Compound  Symmetry  Case  Functional  Remark  Result  measured
ordered PbSi<sub>0.5</sub>Ge<sub>1.5</sub>  Cm  -  PBEsol  metallic, and in good metals electrons carry most of the heat; the lattice part leaves out scattering by electrons, so may be too high  lowest optical phonon at the zone centre (negative if imaginary) 36.80 cm⁻¹; mean lattice thermal conductivity at 300 K 7.145 W/(m K); mean lattice thermal conductivity at 300 K with a single isotope of each element 7.255 W/(m K)  -
barium tin oxide BaSnO<sub>3</sub>  R-3c  -  r2SCAN  doubtful: this method may have relaxed the cell to another structure than the given one  lowest optical phonon at the zone centre (negative if imaginary) 131.6 cm⁻¹  -
Ba<sub>3</sub>MgN<sub>2</sub>O  P4/mmm  -  r2SCAN  -  lowest optical phonon at the zone centre (negative if imaginary) 39.55 cm⁻¹  -
RhGeO<sub>4</sub>  Cmmm  +2% uniaxial strain along [010]  LDA  -  lowest optical phonon at the zone centre (negative if imaginary) 106.5 cm⁻¹  -
GaAl<sub>3</sub>N<sub>3</sub>As  P3m1  -  PET-OMAD-S (machine-learned potential)  -  lowest optical phonon at the zone centre (negative if imaginary) 82.54 cm⁻¹  -
TaSi<sub>3</sub>Ge<sub>4</sub>  R3m  -  PBEsol  -  lowest optical phonon at the zone centre (negative if imaginary) -30.26 cm⁻¹  -
cadmium mercury zinc telluride CdHgZn<sub>3</sub>Te<sub>5</sub>  R3m  -  Stillinger-Weber (force field)  -  lowest optical phonon at the zone centre (negative if imaginary) 25.93 cm⁻¹  -
VPbO2  R-3m  +3% uniaxial strain along [1-100], other dimensions held  r2SCAN  -  lowest optical phonon at the zone centre (negative if imaginary) 35.56 cm⁻¹  -
Y<sub>2</sub>B<sub>2</sub>O<sub>4</sub>SeS  Cm  -  PBEsol  -  lowest optical phonon at the zone centre (negative if imaginary) 72.56 cm⁻¹; mean electronic relative permittivity 4.149; long-wavelength refractive index (mean over directions) 2.037  -
CaAg<sub>2</sub>GeSi  I4mm  -  MACE-MPA-0 (machine-learned potential)  -  lowest optical phonon at the zone centre (negative if imaginary) 62.73 cm⁻¹  -
In2PN  P3m1  -  r2SCAN  -  lowest optical phonon at the zone centre (negative if imaginary) 35.03 cm⁻¹  -
HfSi<sub>3</sub>C<sub>4</sub>  Amm2  -  PBEsol  -  lowest optical phonon at the zone centre (negative if imaginary) 130.4 cm⁻¹; mean electronic relative permittivity 9.888; long-wavelength refractive index (mean over directions) 3.145  -
AlBN2  Pmn21  -  PBEsol  -  lowest optical phonon at the zone centre (negative if imaginary) 280.1 cm⁻¹; mean lattice thermal conductivity at 300 K 76.03 W/(m K); mean lattice thermal conductivity at 300 K with a single isotope of each element 77.76 W/(m K)  -
LaCo2Ag  P4/mmm  -  MACE-MPA-0 (machine-learned potential)  -  lowest optical phonon at the zone centre (negative if imaginary) 71.85 cm⁻¹  -
YGe<sub>2</sub>NbO<sub>8</sub>  I-4  -  r2SCAN  -  lowest optical phonon at the zone centre (negative if imaginary) 146.6 cm⁻¹; mean lattice thermal conductivity at 300 K 7.246 W/(m K); lattice thermal conductivity across the c axis at 300 K 8.440 W/(m K); lattice thermal conductivity along the c axis at 300 K 4.859 W/(m K); mean lattice thermal conductivity at 300 K with a single isotope of each element 7.293 W/(m K)  -
NaIO<sub>3</sub>  P6<sub>3</sub>  -  PBEsol  -  lowest optical phonon at the zone centre (negative if imaginary) 83.89 cm⁻¹; mean lattice thermal conductivity at 300 K 1.459 W/(m K); lattice thermal conductivity across the c axis at 300 K 1.488 W/(m K); mean lattice thermal conductivity at 300 K with a single isotope of each element 1.460 W/(m K)  -
MgCdPt<sub>2</sub>In<sub>2</sub> intermetallic  P-4m2  +2% biaxial strain in the (001) plane, other dimensions held  r2SCAN  -  lowest optical phonon at the zone centre (negative if imaginary) 72.14 cm⁻¹  -
cinnabar-type HgSe  -  -1.5% biaxial strain in the (11-20) plane  LDA  -  lowest optical phonon at the zone centre (negative if imaginary) 30.30 cm⁻¹  -
Na<sub>2</sub>CaSnSTe<sub>3</sub>  Cm  -  PBEsol  -  lowest optical phonon at the zone centre (negative if imaginary) 28.10 cm⁻¹  -
trigonal Se  P3121  -  r2SCAN+D3(BJ)  -  lowest optical phonon at the zone centre (negative if imaginary) 107.1 cm⁻¹; mean lattice thermal conductivity at 300 K 2.108 W/(m K); lattice thermal conductivity across the c axis at 300 K 0.850 W/(m K); lattice thermal conductivity along the c axis at 300 K 4.625 W/(m K); mean lattice thermal conductivity at 300 K with a single isotope of each element 2.147 W/(m K)  thermal conductivity = 2 W/(m K) (298 K), thermal conductivity = 1.31 W/(m K) (gray, in the basal plane, 300 K), thermal conductivity = 4.52 W/(m K) (along c, 300 K, compiled reference value)
NaIF<sub>2</sub>  P6<sub>3</sub>/mmc  -  vdW-DF3-opt1  doubtful  lowest optical phonon at the zone centre (negative if imaginary) -84.22 cm⁻¹  -
La<sub>2</sub>Au<sub>3</sub>Ga intermetallic  Pmm2  -  PET-OMAD-S (machine-learned potential)  doubtful: it relaxed to a cell whose proportions differ from the given one's by over 8%  lowest optical phonon at the zone centre (negative if imaginary) 55.62 cm⁻¹  -
NaIn<sub>3</sub>As<sub>2</sub>Te<sub>2</sub>  P-4m2  -  PBEsol  -  lowest optical phonon at the zone centre (negative if imaginary) 21.20 cm⁻¹  -
I2Br  C2  +3% uniaxial strain along [010]  LDA  -  lowest optical phonon at the zone centre (negative if imaginary) 30.01 cm⁻¹  -